Crystal & Space group & Case & Functional & Volume [Å^3/atom] & experimental value \\
\hline
Sr$_2$TiPbO$_6$ & No. 123 & - & DFT (LDA) & 13.2 & - \\
Ge$_3$SiO$_8$ & No. 10 & - & DFT (PBE) & 9.3 & - \\
TiP & No. 194 & - & DFT (PBEsol) & 15.0 & - \\
Cr3Si-type Nb$_3$Pt & - & +2% biaxial strain in the (001) plane & DFT (r2SCAN) & 17.7 & unstrained Nb3Pt (Pm-3n): volume 16.96 Å³/atom (diffraction) \\
low quartz (SiO$_2$) & - & - & rVV10 & 12.7 & volume 12.56 Å³/atom (diffraction) \\
InGa$_3$Te$_4$ & No. 156 & -0.8% biaxial strain in the (0001) plane & PET-OMAD-S+D3(BJ) (machine-learned potential) & 28.6 & - \\
Zn$_4$GeSiO$_8$ & No. 156 & - & rigid-ion Morse (force field) & 10.7 & - \\
D022 TaPd$_3$ & No. 139 & - & PET-OMAD-S (machine-learned potential) & 14.9 & volume 15.01 Å³/atom (diffraction) \\
NiCu$_3$ & No. 12 & +0.75% biaxial strain in the (001) plane & DFT (PBEsol) & 11.1 & - \\
CsTlBr$_2$ & No. 164 & - & PET-MAD-S 1.6 (machine-learned potential) & 42.5 & - \\
Y3Sc2GaN6 & P3m1 & -1.6% biaxial strain in the (11-20) plane & MACE-MPA-0 (machine-learned potential) & 12.5 & - \\
zinc-blende SiGe & F-43m & - & DFT (PBEsol) & 21.2 & - \\
rutile GeO2 & P42/mnm & +1.6% biaxial strain in the (001) plane & DFT (r2SCAN) & 9.5 & unstrained GeO2 (P42/mnm): volume 9.23 Å³/atom (diffraction) \\
Ti3IrSi4 & Pm & - & DFT (LDA) & 13.8 & - \\
CaB$_6$ & No. 221 & +2.4% biaxial strain in the (110) plane & r2SCAN+rVV10 & 10.4 & unstrained CaB6 (Pm-3m): volume 10.21 Å³/atom (diffraction) \\
In$_2$B$_4$N$_3$P$_3$ & No. 38 & at 2 GPa & PBE+D3(BJ) & 14.4 & - \\